cubic perovskite KNiF3, +0.75% equibiaxial strain in (001); PBE (remark: not the ground state; without LO-TO splitting); highest optical phonon frequency at Γ: 382 1/cm; vs expt.: unstrained KNiF3 (Pm-3m): highest zone-centre phonon 448 cm⁻¹ (at room temperature, by infrared reflectivity)
Pb2ZrSnO6 (R3m); MACE-MPA-0 (machine-learned potential); ΔE (vs. P4/mmm phase): -50.12 meV atom⁻¹
8H-ZnS; PBEsol; average volume per atom: 19.2 Å³/atom; vs expt.: volume 19.71 Å³/atom (8-layer polytype, diffraction)
YLiOSe (P3m1); r²SCAN; me*: 0.82 mₑ
layered Li2MnO3 (C2/m); CHGNet 0.3.0 (machine-learned potential); average volume per atom: 8.7 Å³/atom; vs expt.: volume 8.24 Å³/atom (diffraction)
ScMg2TaO6 (Fm-3m); MACE-MPA-0 (machine-learned potential) (remark: without LO-TO splitting); highest optical phonon frequency at Γ: 903 1/cm
ordered Ge0.375Si0.625 (Pmm2), +3% equibiaxial strain in (001); PET-OMat-S (machine-learned potential); wavenumber of the lowest-lying optical phonon at the Brillouin zone centre (negative if imaginary): 83.56 1/cm
TiTaGe2Si2 (F222); PBEsol; ΔEf: -0.50 eV/atom
L12 ScPd3 (Pm-3m); PET-OMat-S (machine-learned potential); average volume per atom: 16.1 Å³/atom; vs expt.: volume 15.50 Å³/atom (diffraction)
In3NP2 (P3m1); PBEsol; bulk modulus B0: 77 GPa
Ag5In3Sb4 (Pmm2), +0.8% biaxial strain in the (001) plane; PBEsol; unit-cell parameter a: 4.149 Å; unit-cell edge length b: 4.175 Å; lattice parameter c: 15.82 Å; D_calc: 8.309 g/cm³; average nearest-neighbor distance ⟨dNN⟩: 2.950 Å; shortest Ag–X distance (X in the first shell): 2.872 Å
ordered CsSnBr1.5I1.5 (Pmmm), -0.75% equibiaxial strain in (001); PBE; calculated energy gap: 0.32 eV; vs expt.: unstrained CsSnBr1.5I1.5 (alloy, Pm-3m): band gap 1.56 eV (diffuse reflectance)
SrZrO3 (P4mm); PBEsol (remark: without LO-TO splitting); highest optical phonon frequency at Γ: 565 1/cm
AlB3Sb4 (P-6m2); PBE (remark: doubtful: it includes the strain energy of another functional's geometry); ΔEf: 0.98 eV/atom
ordered In0.5Ga0.5ClBr (C2/m), -2% equibiaxial strain in (100); rev-vdW-DF2; strain-induced change in total energy: 3.882 meV atom⁻¹; average in-plane stress (tensile positive): -1.084 GPa
Ti3PtSi4 (Pm); PET-OMat-S (machine-learned potential) (remark: without LO-TO splitting); highest optical phonon frequency at Γ: 438 1/cm